Calculated properties

PBEsol+DMFT gives V₄NO in I4₁md, no. 109 a maximum dynamically screened moment of a d shell in the paramagnetic state of 0.228 Bohr magnetons, a largest instantaneous d-electron local moment of 1.847 Bohr magnetons and a quasiparticle mass renormalisation of 1.355.

r²SCAN gives Y₄IrTe₃ (yttrium iridium telluride) in I4/mmm, no. 139 a calculated density of 6.894 g cm⁻³, an avg. NN distance rNN of 2.928 Å, an a of 8.574 Å and a lattice parameter c of 12.20 Å.

r²SCAN+rVV10 gives TiMnSb in P4/nmm a mean density of states in a window of roughly ±0.2 eV centred on EF of 0.459 states/eV per atom.

HSE gives CdGd₃O (cadmium gadolinium oxide) in R3̄m, no. 166 (-3% [0001] uniaxial strain) a calculated band gap of 0.00 eV.

TM gives intermetallic ScNbMnFe in P4̄3m, no. 215 (remark: doubtful: it includes the strain energy of another functional's geometry) a ΔEf of -0.06 eV per atom.

PBEsol+DMFT gives intermetallic TiW₂Al₅ in P4/mmm, no. 123 a maximum dynamically screened moment of a d shell in the paramagnetic state of 0.156 Bohr magnetons, a largest instantaneous d-electron local moment of 1.579 Bohr magnetons and a quasiparticle mass renormalisation of 1.058.

vdW-DF-cx gives AlMoOF₂ in P4/mmm, no. 123 (using the MoInOF₂ cell parameters) a calculated band gap of 0.00 eV.

r²SCAN predicts that intermetallic Fe₄ZnGa₃ in R3̄m, no. 166 (-2.4% strain along the [11̄00] axis, no transverse cell relaxation) (remark: doubtful) has a ΔE vs. the undeformed cell of 5.225 meV per atom and an axial stress under uniaxial loading (tensile positive) of -5.333 GPa.

PBEsol+D3(BJ) predicts that InGa2AlAs4 in P-42m has a calculated direct band gap of 0.402 eV.

GGA-PBEsol gives intermetallic MoPt₅ in P6̄2m, no. 189 a volume per atom of 15.0 Å^3/atom.

rVV10 gives C₁₄H₂₂Cl₂Cu₂N₄O₂ in P1̄, no. 2 (6 GPa) (remark: doubtful: the cell isn't fully relaxed) a volume per atom of 7.7 Å^3/atom. In the lab, C14H22Cl2Cu2N4O2 (P-1) at ambient pressure shows a volume of 9.98 Å³/atom (293 K, diffraction).

GGA-PBEsol gives CaIrO3-type iron sesquioxide (biaxial ε∥ = -1.2%, (010) plane) (remark: doubtful) a volume per atom of 8.5 Å^3/atom. In the lab, unstrained Fe2O3 (R-3c) shows a volume of 10.04 Å³/atom (diffraction).

r²SCAN gives intermetallic Pd₃Pb₄ in R3̄m, no. 166 a ΔEf of -0.25 eV per atom.

HSEsol predicts that Co2NiIr2Al5 in P1 (Cm order) has a calculated band gap of 0.00 eV.

GGA-PBEsol gives V₄Co₅Sb₅ (vanadium cobalt antimonide) in I4̄, no. 82 (biaxial ε∥ = +2%, (100) plane) (remark: doubtful) an orientationally averaged effective hole mass (harmonic average) of 2.651 m0.

r²SCAN predicts that Mg2Cd8S6TeSe3 in Pm (at 4 GPa) has a volume per atom of 25.2 Å^3/atom.

r²SCAN predicts that HgFeRh4Al2 in P4/mmm has a C13 of 163.7 GPa, a C33 of 276.4 GPa, a C44 of 105.2 GPa, a maximum local spin moment of 3.463 Bohr magnetons, a Poisson's ratio from the Hill-averaged bulk and shear moduli of 0.318 and a longitudinal sound velocity vl (polycrystalline) of 5.455 km/s.

r²SCAN gives W4BC in P2/c (-0.75% biaxial strain in the (100) plane) a largest W–ligand distance in the first coordination shell of 2.157 Å and a relative change in the (100) interplanar spacing of 0.685 %.

r²SCAN gives intermetallic MgZr₂Pt₉ in P4/mmm, no. 123 a ΔEf of -0.99 eV per atom.

PBEsol+DMFT predicts that Pd8Ag in I4/mmm has a maximum dynamically screened moment of a d shell in the paramagnetic state of 0.105 Bohr magnetons, a largest instantaneous d-electron local moment of 0.733 Bohr magnetons and a quasiparticle mass renormalisation of 1.210.

HSE predicts that KNi₂S₂ (potassium nickel sulfide) in I4/mmm, no. 139 (remark: doubtful: it relaxed to a cell whose proportions differ from the given one's by over 8%) has a ΔEf of -0.59 eV per atom.

PET-MAD-S 1.6 (machine-learned potential) predicts that CaCsClBr₂ in Cmcm, no. 63 has a ΔEf of -2.44 eV per atom.

HSE predicts that intermetallic CaInSn in P6₃/mmc, no. 194 (2 GPa) has a calculated band gap of 0.00 eV.

HSE gives Cs2CdSbH in P21/m an average electron effective mass of 0.37 m0.